DFT results

According to r²SCAN, HfTi2O6 [Pm] (no spin) has a calculated direct gap Eg^dir of 3.58 eV.

At the HSE level, SrB5C2N3 [Cmcm] shows a calculated energy band gap of 1.57 eV.

At the r²SCAN level, platinum manganese [Pnma] shows an average volume per atom of 14.8 Å3/atom. When MnPt (P4/mmm) is measured, the volume is 14.66 Å³/atom (diffraction).

According to r²SCAN, neutral V_{S} in Chevrel-phase Mo3S4 has a net magnetic moment of the vacancy supercell relative to the pristine supercell of 0.00 μB.

At the HSE level, Y2ZnTe4 [Pnma] shows a calculated direct gap Eg^dir of 1.67 eV and a calculated electronic band gap Eg with SOC included of 1.35 eV.

According to r²SCAN+rVV10, Ac2SiO4Te [Pbcm] has a calculated energy band gap of 3.08 eV.

At the HSE level, SrAs2O6 [P63/mcm] shows an average volume per atom of 12.4 Å3/atom.

At the r²SCAN+rVV10 level, YCdAsSe [P3m1] shows a calculated density of 5.59 g/cm^3 and a cohesive energy of 4.13 eV atom⁻¹.

According to optB86b-vdW, nitrous oxide [Pnma] has an average volume per atom of 15.6 Å3/atom.

At the r²SCAN level, Tl2MoO6 [C2/c] (remark: no self-trapped carrier was found) shows a self-trapping energy of the electron polaron of 0.00 eV.

According to r²SCAN, Cs3Cu3Sb2O8 [R-3m] has a calculated density of 4.69 g/cm^3, an E_hull (compound itself excluded from the hull) of 114 meV per atom and a cohesive energy of 3.86 eV atom⁻¹.

At the r²SCAN level, Sr8Al12SbO24I [P-43m] shows a magnetic moment of 0.00 Bohr magnetons per atom.

At the the study of doping limits (r²SCAN+rVV10, against HSE06's band edges) level, Zn3InAl5Se12 [C2] shows a Fermi-level limit for hole doping, measured upward from the top of the valence band of 1.09 eV, an n-type doping limit below the conduction band minimum of 0.92 eV and a lower of the n-type and p-type doping limits of 0.92 eV.

At the r²SCAN level, Li2Ba2Sr2Sc2HfO8Te2 [I4/mmm] shows a bulk modulus of 86 GPa.

According to r²SCAN, Ca3MgS4 [R-3m] has a magnetic moment of 0.00 Bohr magnetons per atom.

According to GGA-PBEsol, a (211)-oriented surface of Sc3Hf3Ru8Bi2 [Pm-3m] has a surface energy γ of 2.26 J m⁻².

At the r²SCAN level, low-temperature monoclinic BaBiO3 [P21/c] shows a calculated density of 7.90 g/cm^3, an E_hull (compound itself excluded from the hull) of -21 meV per atom and a cohesive energy of 4.56 eV atom⁻¹. As measured, BaBiO3 (orthorhombic) has a density of 7.88 g/cm³.

At the r²SCAN+rVV10 level, LiTa4Se8 [C2/m] shows an average volume per atom of 21.0 Å3/atom.

According to r²SCAN, Na3CaMg5Al3P8 [P1] has a shear modulus μ of 35 GPa and a Young's modulus of 85 GPa.

According to r²SCAN, Y3O4 [R-3m] has a calculated density of 5.69 g/cm^3, an E_hull (compound itself excluded from the hull) of 186 meV per atom, a cohesive energy of 6.89 eV atom⁻¹ and a N(EF) of 0.25 per eV per atom.

At the r²SCAN+rVV10 level, a (010)-oriented surface of Ba2BiInS5 [Pnma] shows a surface energy γ of 0.47 J m⁻².

According to HSE, Ca2Gd3Bi3TeO13 [C2/m] has a calculated energy band gap of 2.29 eV.

At the r²SCAN+rVV10 level, Sr6Yb2As2Te5 [R-3m] shows an enthalpy of formation of -1.81 eV atom⁻¹.

According to r²SCAN, Te17Se12 [P1] has an ε∞ (r2SCAN) of 13.34.

At the r²SCAN level, a (110)-oriented surface of Ba2TiGeO6 [Fm-3m] shows a surface energy γ of 1.03 J m⁻².

At the r²SCAN+rVV10 level, a (110)-oriented surface of half-Heusler ScNiSb [F-43m] (non-spin-polarized) shows an ionization potential (IP) of 3.96 eV.

According to r²SCAN, Nd3Sc2Ga3O12 garnet has an enthalpy of formation of -3.21 eV atom⁻¹.

At the r²SCAN level, rubidium hydroxide [Cmc21] shows an average volume per atom of 15.7 Å3/atom.

At the r²SCAN level, a (112)-oriented surface of Mg2Zn [Ibam] shows a surface energy γ of 0.90 J m⁻².

According to r²SCAN+rVV10, PbCd4Al12S21 [Fmm2] has an enthalpy of formation of -1.10 eV atom⁻¹.

At the HSE level, AcTaO4 [I41/a] shows a calculated direct gap Eg^dir of 6.57 eV.

At the r²SCAN level, NdYBI2Br6 [C2] (remark: 4f moments left out) shows a magnetic moment of 0.00 Bohr magnetons per atom.